Computed values

| Formula | Symmetry | System | Theory | Remark | Result | experiment |
|---|---|---|---|---|---|---|
| hexagonal SrZnOTe | P63mc, #186 | +0.75% biaxial strain in the (10-10) plane | DFT (r2SCAN) | - | length of lattice vector c 12.47 Å; ρ_calc 5.199 g/cm^3; avg. NN distance r_NN 2.232 Å; d_min(Sr–first shell) 2.482 Å; longest Sr–X distance (X = first-shell neighbor) 2.490 Å; lattice strain perpendicular to the (10-10) planes -0.522 % | - |
| monoclinic Ca2O2Cl3 | C2/m, #12 | -3% uniaxial strain along [100] | DFT (r2SCAN) | doubtful: two programs disagree under PBEsol | length of lattice vector c 6.189 Å; d_min(O–first shell) 1.343 Å; longest O–X distance (X = first-shell neighbor) 1.343 Å | - |
| trigonal Cd2Zn4S3Se3 | P3m1, #156 | +1% biaxial strain in the (10-10) plane | hybrid DFT (HSE06) | - | length of lattice vector c 20.22 Å; ρ_calc 4.809 g/cm^3; avg. NN distance r_NN 2.445 Å; d_min(Zn–first shell) 2.361 Å; longest Zn–X distance (X = first-shell neighbor) 2.480 Å; lattice strain perpendicular to the (10-10) planes -0.882 % | - |
| scheelite-type LuVO4 | I41/a | -1.2% biaxial strain in the (110) plane | DFT (r2SCAN) | - | length of lattice vector c 10.86 Å; ρ_calc 7.183 g/cm^3; avg. NN distance r_NN 1.815 Å; d_min(V–first shell) 1.716 Å; longest V–X distance (X = first-shell neighbor) 1.729 Å; lattice strain perpendicular to the (110) planes 1.169 % | unstrained LuVO4 (zircon type, I41/amd): density = 6.23 g/cm³ |
| tetragonal MgWRh2 | P4/mmm, #123 | +1.5% biaxial strain in the (100) plane | DFT (r2SCAN) | - | length of lattice vector c 7.255 Å; ρ_calc 11.41 g/cm^3; avg. NN distance r_NN 2.709 Å; d_min(W–first shell) 2.689 Å; longest W–X distance (X = first-shell neighbor) 2.917 Å; lattice strain perpendicular to the (100) planes -0.991 % | - |
| trigonal Si2GeSn | P3m1, #156 | -1% biaxial strain in the (10-10) plane | DFT (r2SCAN) | - | length of lattice vector c 6.692 Å; ρ_calc 4.334 g/cm^3; avg. NN distance r_NN 2.439 Å; d_min(Sn–first shell) 2.549 Å; longest Sn–X distance (X = first-shell neighbor) 2.586 Å; lattice strain perpendicular to the (10-10) planes 0.512 % | - |
| tetragonal Mn3Pt2 | P4/mmm, #123 | +1% uniaxial strain along [100] | DFT (PBEsol) | not the ground state; doubtful | length of lattice vector c 17.08 Å; ρ_calc 13.49 g/cm^3; avg. NN distance r_NN 2.607 Å; d_min(Pt–first shell) 2.648 Å; longest Pt–X distance (X = first-shell neighbor) 2.841 Å; mean lateral strain ε_lat -0.288 % | - |
| monoclinic HgBr3 | C2, #5 | - | DFT (PBEsol) | doubtful | length of lattice vector c 8.971 Å | - |
| rhombohedral GaAlN2 | R-3m, #166 | +1.6% uniaxial strain along [11-20] | DFT (r2SCAN) | - | length of lattice vector c 14.30 Å; ρ_calc 5.809 g/cm^3; avg. NN distance r_NN 2.036 Å; d_min(N–first shell) 2.022 Å; longest N–X distance (X = first-shell neighbor) 2.116 Å; mean lateral strain ε_lat -0.287 % | - |
| rhombohedral LiH3N3C3O3Cl | R3m, #160 | - | DFT (r2SCAN) | doubtful: two programs disagree under PBEsol | length of lattice vector c 9.474 Å | a = 7.708, c = 9.448 Å (298 K, diffraction) |
| tetragonal TiAu4 | I4/m, #87 | -1.5% uniaxial strain along [100] | DFT (r2SCAN) | - | length of lattice vector c 4.011 Å; ρ_calc 16.41 g/cm^3; avg. NN distance r_NN 2.811 Å; d_min(Au–first shell) 2.790 Å; longest Au–X distance (X = first-shell neighbor) 3.037 Å; mean lateral strain ε_lat 0.625 % | unstrained TiAu4 (NiMo4 type, I4/m): c = 4.002 Å |
| hexagonal delafossite YCuO2 | - | -1.6% biaxial strain in the (10-10) plane | DFT (r2SCAN) | - | length of lattice vector c 11.19 Å; ρ_calc 5.085 g/cm^3; avg. NN distance r_NN 1.914 Å; d_min(Y–first shell) 2.261 Å; longest Y–X distance (X = first-shell neighbor) 2.283 Å; lattice strain perpendicular to the (10-10) planes 1.367 % | unstrained YCuO2 (P63/mmc): a = 3.522, c = 11.42 Å (powder) |
| rhombohedral LiAuH2 | R-3m, #166 | -1% uniaxial strain along [11-20] | hybrid DFT (HSE06) | - | length of lattice vector c 14.38 Å; ρ_calc 7.947 g/cm^3; avg. NN distance r_NN 1.735 Å; d_min(H–first shell) 1.647 Å; longest H–X distance (X = first-shell neighbor) 1.647 Å; mean lateral strain ε_lat 0.227 % | - |
| tetragonal MgAl2GeN4 | I-42m, #121 | -1.5% biaxial strain in the (100) plane | DFT (r2SCAN) | - | length of lattice vector c 8.589 Å; ρ_calc 3.955 g/cm^3; avg. NN distance r_NN 1.891 Å; d_min(N–first shell) 1.861 Å; longest N–X distance (X = first-shell neighbor) 2.044 Å; lattice strain perpendicular to the (100) planes 1.506 % | - |
| tetragonal NaZnAsO4 | I-4, #82 | -2% uniaxial strain along [100] | DFT (r2SCAN) | - | length of lattice vector c 7.865 Å; ρ_calc 3.787 g/cm^3; avg. NN distance r_NN 1.820 Å; mean lateral strain ε_lat 1.081 % | - |
| Hf2OSe | R3m | - | DFT (PBEsol) | doubtful | length of lattice vector c 19.56 Å; average distance from the O site to its 6 nearest neighbors 2.323 Å | - |